First-principles data

## fluorite CaF2
PBEsol results
remark: without LO-TO splitting
highest optical phonon frequency at Γ: 320 1/cm
measured: highest zone-centre phonon 323 cm⁻¹ (fluorite, single crystal, 300 K, Raman spectroscopy)

## TaPb2YO6 (space group #123), on the lattice of ScPb2TaO6
PBE results
remark: without LO-TO splitting
highest optical phonon frequency at Γ: 840 1/cm

## tausonite (TiSrO3), at 5 GPa
PBEsol results
remark: without LO-TO splitting
highest optical phonon frequency at Γ: 564 1/cm
measured: TiSrO3 (cubic perovskite, Pm-3m) at ambient pressure: highest zone-centre phonon 546 cm⁻¹ (earlier experimental reports)

## rock-salt ZrN (space group Fm-3m)
LDA results
remark: without LO-TO splitting
highest optical phonon frequency at Γ: 515 1/cm

## SiGe3 (space group P-4m2)
r²SCAN results
remark: without LO-TO splitting
highest optical phonon frequency at Γ: 405 1/cm

## SnAgLi2 (space group #216)
PET-OMat-S (machine-learned potential) results
remark: without LO-TO splitting
highest optical phonon frequency at Γ: 317 1/cm

## CuPt-ordered Ga0.5Al0.5As (space group #160), -3% uniaxial strain along [0001]
PBEsol results
remark: without LO-TO splitting
highest optical phonon frequency at Γ: 372 1/cm

## FePI (space group Pmn21), +2% uniaxial strain along [010]
revPBE results
remark: without LO-TO splitting
highest optical phonon frequency at Γ: 393 1/cm

## CoSrOTe (space group #63)
PBEsol results
remark: without LO-TO splitting
highest optical phonon frequency at Γ: 597 1/cm

## NiLiO6I (space group #149)
PBE results
remark: without LO-TO splitting
highest optical phonon frequency at Γ: 660 1/cm

## SrSi2 (space group #213), -1.5% biaxial strain in the (111) plane
PET-OMat-S (machine-learned potential) results
remark: without LO-TO splitting
highest optical phonon frequency at Γ: 420 1/cm

## Au2Se3 (space group #43)
SevenNet-0 (machine-learned potential) results
remark: doubtful: it relaxed to a cell whose proportions differ from the given one's by over 8%; without LO-TO splitting
highest optical phonon frequency at Γ: 183 1/cm

## Sn4C3Ge (space group #215)
SevenNet-0 (machine-learned potential) results
remark: without LO-TO splitting
highest optical phonon frequency at Γ: 530 1/cm

## PbGeO4 (space group #65)
PBE results
remark: without LO-TO splitting
highest optical phonon frequency at Γ: 666 1/cm

## LiSbTe2 (space group #166)
PET-MAD-S 1.6 (machine-learned potential) results
remark: without LO-TO splitting
highest optical phonon frequency at Γ: 211 1/cm

## Ga3PSb2 (space group #119)
RPBE results
remark: without LO-TO splitting
highest optical phonon frequency at Γ: 298 1/cm